Computed values

| compound | symmetry | system | method | remark | highest phonon wavenumber at q = 0 (without LO–TO splitting) [cm^-1] | observed |
|---|---|---|---|---|---|---|
| LaCuS2 | P3m1 | - | MACE-MPA-0 (machine-learned potential) | without LO-TO splitting | 311 | - |
| CsNa2SbO4 | I-42m | - | LDA | without LO-TO splitting | 720 | - |
| Zn3CoN | P4/mmm | - | PBEsol | without LO-TO splitting | 755 | - |
| Ni2CuGa4 | I4/mmm | - | PBEsol | without LO-TO splitting | 267 | - |
| PdPt3 | I4/mmm | - | PBEsol | without LO-TO splitting | 208 | - |
| Sn3Ge2C | I-4m2 | - | PBEsol | without LO-TO splitting | 438 | - |
| ordered W0.5Mo1.5Ta | Cmm2 | - | EAM (force field) | without LO-TO splitting | 271 | - |
| Cs2TeI4 | I4/mmm | - | PBEsol | without LO-TO splitting | 134 | - |
| Mg2Lu2Zr | I4/mmm | - | PET-OMAD-S (machine-learned potential) | without LO-TO splitting | 240 | - |
| rock-salt ZrC | Fm-3m | -1% uniaxial strain along [111] | SG4 | without LO-TO splitting | 456 | unstrained ZrC (Fm-3m): zone-centre TO phonon 434 cm⁻¹ (zone-centre optical mode, TO and LO not distinguished) |
| InMnP | P4/nmm | on the lattice of MgMnP | MACE-MPA-0 (machine-learned potential) | without LO-TO splitting | 372 | - |
| YIr | P63/mmc | - | HSE03 | doubtful: it relaxed to a cell whose proportions differ from the given one's by over 8%; without LO-TO splitting | 195 | - |
| Zn3SSe2 | Imm2 | - | PBEsol | without LO-TO splitting | 308 | - |
| ScIn3GaN5 | R3m | - | HISS | without LO-TO splitting | 734 | - |
| rubidium azide | R-3m | - | WC | without LO-TO splitting | 2053 | RbN3 (I4/mcm): highest zone-centre phonon 2008 cm⁻¹ (infrared) |
| Cd4SSe3 | Pmn21 | at 4.5 GPa | PET-OMAD-S (machine-learned potential) | without LO-TO splitting | 302 | - |